First-principles data

According to PET-OMat-S (machine-learned potential), rhombohedral HgS₂Sb (space group R3̄m, no. 166) has a heat of formation of -0.08 eV/atom. According to AM05, orthorhombic InO₂S₂V (space group Cmmm, no. 65) (with the lattice vectors of InTaO₂S₂) has an electronic DOS in a window of about ±0.2 eV centered on the Fermi energy of 0.442 states/eV per atom. According to GGA-PBE, rhombohedral Ba₂LaO₆Sb (space group R3̄, no. 148) (+2% biaxial strain parallel to (0001)) has a cell volume per atom of 16.9 Å³ per atom. According to GFN1-xTB (tight binding), trigonal OSn₆ (space group P3̄1c, no. 163) (remark: without LO-TO splitting) has a top zone-centre optical mode of 383 cm-1. According to WC, tetragonal AlIn₅P₆ (space group P4̄m2, no. 115) (uniaxial strain ε = -1.2% along [001]) has an electron effective mass of 0.07 mₑ. At the GGA-PBEsol level, Ru3PtNi3Ge4 (space group P3m1) (-2.25% biaxial strain in the (0001) plane) shows an electronic DOS in a window of about ±0.4 eV centered on the Fermi energy of 0.709 states/eV per atom, an energy relative to the unstrained structure of 14.97 meV atom⁻¹ and a mean biaxial stress (tension positive) of -7.421 GPa. At the SevenNet-0 (machine-learned potential) level, tetragonal AlN₃ScY (space group I4mm, no. 107) shows a cell volume per atom of 12.0 Å³ per atom. According to GGA-PBE, CoNi3B2 (space group Fmm2) (+0.75% biaxial strain in the (001) plane) has a cell volume per atom of 8.8 Å³ per atom. At the GFN1-xTB (tight binding) level, wurtzite gallium arsenide (with the lattice vectors of AlAs) shows a lowest zone-center optical phonon frequency (negative if imaginary) of 31.63 cm-1. According to GW (G₀W₀@PBE), tetragonal BiMg₂Rb₂Sb (space group P4mm, no. 99) (uniaxial [001] strain of +2%, laterally clamped) has a computed bandgap of 0.85 eV. At the GGA-PBE level, SrCd2Si2 (space group P-3m1) (on the lattice of SrAl2Si2) shows a computed bandgap of 0.00 eV. At the PET-MAD-S 1.6 (machine-learned potential) level, cubic Al₃Ir (space group Pm3̄m, no. 221) shows a cell volume per atom of 14.2 Å³ per atom. At the LAK level, monoclinic La₄O₉Y₂ (space group C2/m, no. 12) (+1% biaxial strain parallel to (001)) shows an electron effective mass of 1.24 mₑ. As measured, unstrained FeI3O9 (phase not stated) has a density of 4.8 g/cm³ (293 K). At the GGA-PBE level, hexagonal FeI₃O₉ (space group P6₃, no. 173) (uniaxial strain ε = +2.4% along [0001]) (remark: not the ground state) shows a length of lattice vector a of 9.286 Å, a lattice parameter c of 5.540 Å, a theoretical density of 4.661 g/cm³, an average distance from each atom to its closest neighbor of 1.851 Å, a minimum distance from O to its nearest neighbors of 1.801 Å and a longest O bond length in the first coordination shell of 2.042 Å. At the GGA-PBEsol level, tetragonal C₃Si₂ (space group I4̄m2, no. 119) (uniaxial strain ε = -1.2% along [001]) shows a computed minimum direct energy gap of 1.377 eV. Experiment gives ClKO4 (F-43m) at ambient pressure a volume of 17.37 Å³/atom (diffraction). At the GGA-PBEsol level, cubic ClKO₄ (space group F4̄3m, no. 216) (under an applied pressure of 1.5 GPa) shows a cell volume per atom of 16.3 Å³ per atom. According to WC, rhombohedral ordered Hf₀.₇₅Ti₀.₂₅W₂ (space group R3m, no. 160) (uniaxial strain ε = +1.6% along [0001]) has an electronic DOS in a window of about ±0.4 eV centered on the Fermi energy of 0.482 states/eV per atom. According to PW91, trigonal magnesium germanium nitride (space group P3m1, no. 156) (uniaxial strain ε = +1.6% along [0001]) has an energy relative to the unstrained structure of 2.462 meV atom⁻¹ and an applied uniaxial stress (σ > 0 for tension) of 3.801 GPa. At the PET-OMat-S (machine-learned potential) level, LiPSe2 (space group C2/m) shows a heat of formation of -0.50 eV/atom. According to EAM (force field), orthorhombic TiW₆ (space group Fmmm, no. 69) (+1.2% biaxial strain parallel to (001)) has a cell volume per atom of 16.3 Å³ per atom. According to rev-vdW-DF2, 2H-tungsten ditelluride (-1.5% biaxial strain parallel to (0001)) has a cell volume per atom of 25.1 Å³ per atom. According to r2SCAN+D3(BJ), monoclinic ordered W₀.₅Mo₀.₅SSe (space group Cm, no. 8) has an orientationally averaged effective hole mass (harmonic average) of 0.777 mₑ. At the DFT-LDA level, wurtzite AlN (space group P63mc) (-1.6% biaxial strain in the (0001) plane) shows an energy relative to the unstrained structure of 8.587 meV atom⁻¹ and a mean biaxial stress (tension positive) of -8.085 GPa. At the HSE level, SnSSe (space group P3m1) shows a computed minimum direct energy gap of 1.592 eV.